First-principles data

Task: estimate the r²SCAN+rVV10 result for CdV2O6 (cadmium vanadium oxide) (space group Cm, No. 8).
Answer: mean atomic volume 11.8 Å^3/atom
In experiments on CdV2O6 (C2/m), the volume is 12.01 Å³/atom (diffraction).

Q: What does r²SCAN+U give for KCoIO6 (space group P312, No. 149)?
A: The mean atomic volume is 14.4 Å^3/atom.